Simulation summary

With DFT-PBEsol, we obtain for Hg2CuTi-type CoMn2Ge (remark: doubtful) a net spin moment of 0.75 μB/atom. Experimentally, it has a saturation moment per atom of 0.7475 μB (polycrystal, 5 K, SQUID).
With HSE06+D3(BJ), we obtain for Sb substituting for Te (site 3 of 3) in Hf4S5Te3 in Pm (1 in 6) a substitution energy of 1.82 eV.
Calculations on the (101) Cd2GeSe4 surface in I-42m (15.7 Å thick) with HISS yield an ionisation energy of 6.81 eV.
Calculations on Ni2Co2Ge3Si5 in Cm with DFT-PBEsol yield a mean density of states in a window of roughly ±0.4 eV centred on E_F of 0.244 states/eV per atom, a G_H of 65.30 GPa, an isotropic Young's modulus in the Voigt–Reuss–Hill (VRH) scheme of 172.3 GPa and a Hill-averaged Poisson ratio of 0.319.
Calculations on Zn substituting for Al (site 2 of 2) in defect chalcopyrite CdAl2S4 in I-4 (1 in 10) with WC yield a net μ_spin per cell of 0.998 μB and a largest local spin magnetic moment μ_spin of 0.082 μB.
Calculations on CrNb5 in Cmmm with DFT-PBEsol yield a mean density of states in a window of roughly ±0.2 eV centred on E_F of 1.269 states/eV per atom.
Calculations on neutral Xe_{i} in tetragonal GeS2 in I-42d (periodic cell with 30 atoms) with DFT-HSE06 yield a theoretical widest DOS gap near the Fermi level E_F of 3.148 eV and a theoretical energy gap between occupied and unoccupied states of 3.148 eV. Experimentally, undoped GeS2 (phase not stated) has a band gap of 3.4 eV.
With DFT-HSE06, we obtain for the (11-20) PdTi2N surface in R-3m (7.3 Å thick) a vacuum work function of 3.42 eV.